{"compound": "barium lead oxide Ba3PbO5", "space_group": "P-43m, #215", "method": "MS2", "mean electron effective mass [m_e]": 0.49}
{"compound": "YLi2Ga2", "space_group": "I4/mmm", "method": "DFT-PBEsol", "formation energy [eV/atom]": -0.30}
{"compound": "hcp Co", "system": "spins parallel", "method": "AM05", "volume [Å³/atom]": 10.3, "experiment": "Co (P63/mmc): volume 11.08 Å³/atom (diffraction)"}
{"compound": "nickel platinum silicide Ni3Pt5Si4", "space_group": "I-42m, #121", "system": "I-42m order with 75% unlike pairs", "method": "DFT-PBEsol", "density of states within about 0.4 eV of the Fermi level [states/eV per atom]": 0.390}